Calculated properties

At the DFT (LDA) level, Pt8Pd2ZnHg in I4/mmm shows a computed band gap E_g of 0.00 eV.
According to rVV10, HfZr3Cl8 in R3m has a computed band gap E_g of 0.79 eV.
According to hybrid DFT (HSE06), CaAlSnH in P3m1 has a computed band gap E_g of 0.92 eV.
At the BLYP level, alpha-Bi2O3 in P21/c shows a computed band gap E_g of 2.47 eV. In experiments on it, the band gap is 2.8 eV (approximate).
According to SCAN+rVV10, MgHfPt2 in Fm-3m has a computed band gap E_g of 0.00 eV.
According to r²SCAN+D3(BJ), ZrWIr6 in P-6m2 has a computed band gap E_g of 0.00 eV.
At the DFT (r2SCAN) level, RbCuO2 in Cmcm (fixed CsCuO2 cell) shows a computed band gap E_g of 1.29 eV.
At the sX-LDA level, HfOsIrAl in F-43m shows a computed band gap E_g of 0.28 eV.
According to DFT (LDA), Ga2BN2P in Imm2 has a computed band gap E_g of 1.28 eV.
According to DFT (LDA), TaNbAsP in Pmm2 (-3% (001) biaxial strain) has a computed band gap E_g of 0.00 eV.
According to hybrid DFT (HSE06), GaAl2P3 in Imm2 has a computed band gap E_g of 2.29 eV.
At the hybrid DFT (HSE06) level, wolframite NiWO4 (+0.75% (010) biaxial strain) (remark: not the ground state) shows a computed band gap E_g of 3.61 eV. In the lab, unstrained NiWO4 (monoclinic wolframite, P2/c) shows a band gap of 3.0 eV (powder, 300 K, optical absorption).
At the AK13 level, ScGaN2 in P-3m1 shows a computed band gap E_g of 1.21 eV.
At the DFT (PBEsol) level, Y2ScInN4 in P4/mmm (+3% biaxial strain in the (001) plane, other dimensions held) shows a computed band gap E_g of 0.00 eV.
At the DSH level, MgCd3S2TeSe in Cm shows a computed band gap E_g of 2.43 eV.
At the HISS+SOC level, MgZrCuAg in F-43m shows a computed band gap E_g of 0.00 eV.